Task: estimate the GGA-PBEsol result for cubic Cs₂ScAgH₆ in Fm-3m.
Answer: atomic volume 15.4 Å³ per atom

Q: What does GGA-PBEsol give for hexagonal SrO in P6₃/mmc (+1% isotropic strain within the (11-20) plane)?
A: The atomic volume is 16.9 Å³ per atom.
As measured, unstrained SrO (Fm-3m) has a volume of 17.01 Å³/atom (diffraction).

Q: What does SG4 give for Hf2MoGe2 in P4/mbm?
A: The atomic volume is 17.0 Å³ per atom.

Q: What does r²SCAN give for monoclinic CoPtNi₆Si₈ in Pm (-3% isotropic strain within the (001) plane)?
A: The atomic volume is 11.9 Å³ per atom.

Task: estimate the r²SCAN result for tetragonal LiBaAgHfS₄ in P-42c.
Answer: atomic volume 24.5 Å³ per atom

Q: What does r²SCAN give for tetragonal Sc₂MnPt₉ in I4/mmm (remark: not the ground state)?
A: The atomic volume is 15.5 Å³ per atom.

Q: What does PET-OMat-S (machine-learned potential) give for alpha-Pt₂Si (+2% uniaxial deformation along [110])?
A: The atomic volume is 15.8 Å³ per atom.
As measured, unstrained Pt2Si (I4/mmm) has a volume of 15.49 Å³/atom (diffraction).

Q: What does GGA-PBEsol give for Pt2Mg3 in P-3m1?
A: The atomic volume is 18.2 Å³ per atom.